Computed values

Calculations on Nd at the La position in cubic La2 O7 Sn2 (Fd-3m) (1 of 8 replaced) with HISS (remark: doubtful) yield a computed largest energy gap near the Fermi level of 5.351 eV. Experimentally, undoped La2 O7 Sn2 (pyrochlore, Fd-3m) has a band gap of 4.5 eV.
With GGA-PBEsol, we obtain for N substituting for O (site 4 of 4) in SrVSi2O7 (Cmcm) (1 in 28) a computed largest energy gap near the Fermi level of 2.040 eV and a computed energy gap between occupied and unoccupied states of 0.247 eV.
With DD-PBE0, we obtain for As at the S position (next to 4 Cd) in tetragonal Cd4 S5 Zn1 (I-4) (1 of 15 replaced) a computed largest energy gap near the Fermi level of 0.927 eV, a computed energy gap between occupied and unoccupied states of 0.630 eV, a total magnetization of the cell of 1 Bohr magnetons and a maximum local spin moment of 0.287 Bohr magnetons.
Calculations on a neutral Cl vacancy in Fr2HCl (R-3m) (28-atom cell) with RS-DDH yield a computed largest energy gap near the Fermi level of 2.801 eV, a computed energy gap between occupied and unoccupied states of 1.831 eV, a total magnetization of the cell of 1 Bohr magnetons and a maximum local spin moment of 0.017 Bohr magnetons.
Calculations on the neutral O vacancy (site 1 of 10) in triclinic Nb1 O10 Ta1 V2 (P1) (28-atom simulation cell) with DD-RSH-CAM yield a computed largest energy gap near the Fermi level of 4.633 eV, a computed energy gap between occupied and unoccupied states of 4.633 eV, a total magnetization of the cell of 2 Bohr magnetons and a maximum local spin moment of 0.835 Bohr magnetons.
With GGA-PBEsol, we obtain for a neutral Hg vacancy in NiHgF6 (R-3) (32-atom cell) a computed largest energy gap near the Fermi level of 0.843 eV and a computed energy gap between occupied and unoccupied states of 0.000 eV.
Calculations on Fe at the Ag position in monoclinic Ag2 C1 O3 (P2<sub>1</sub>/m) (1 of 12 replaced) with DD-RSH-CAM (remark: doubtful: the moment doesn't fit the electron count, so bands are partly filled on this k-mesh) yield a computed largest energy gap near the Fermi level of 1.962 eV, a computed energy gap between occupied and unoccupied states of 0.000 eV, a total magnetization of the cell of 3.5 Bohr magnetons and a maximum local spin moment of 3.546 Bohr magnetons. As measured, undoped Ag2 C1 O3 (monoclinic, P21/m) has a band gap of 2.5 eV.
Calculations on Si at the Mg position in zinc blende MgSe (x_Si = 6.25%) with DD-r2SCANH yield a computed largest energy gap near the Fermi level of 2.727 eV and a computed energy gap between occupied and unoccupied states of 2.727 eV. As measured, undoped MgSe (zinc blende, F-43m) has a band gap of 4.05 eV (300 K).
Calculations on Sn substituting for Fe (site 2 of 2) in angelellite (Fe4As2O11) (P-1) (1 in 8) with HSE (remark: not the ground state) yield a computed largest energy gap near the Fermi level of 1.384 eV, a computed energy gap between occupied and unoccupied states of 0.305 eV, a total magnetization of the cell of 34 Bohr magnetons and a maximum local spin moment of 4.132 Bohr magnetons.
Calculations on tetragonal AgInS<sub>2</sub> with DD-RSH-CAM yield a computed largest energy gap near the Fermi level of 1.857 eV and a computed energy gap between occupied and unoccupied states of 1.857 eV. When it is measured, the band gap is 1.87 eV (300 K).
Calculations on orthorhombic H4 Li3 Rh1 (Cmcm) with GGA-PBEsol yield a computed largest energy gap near the Fermi level of 0.391 eV and a computed energy gap between occupied and unoccupied states of 0.391 eV.
Calculations on the neutral Sc vacancy (site 1 of 3) in tetragonal In1 N8 Sc4 Y3 (P-4m2) (32-atom simulation cell) with HSE yield a computed largest energy gap near the Fermi level of 0.918 eV, a computed energy gap between occupied and unoccupied states of 0.000 eV, a total magnetization of the cell of 3 Bohr magnetons and a maximum local spin moment of 0.289 Bohr magnetons.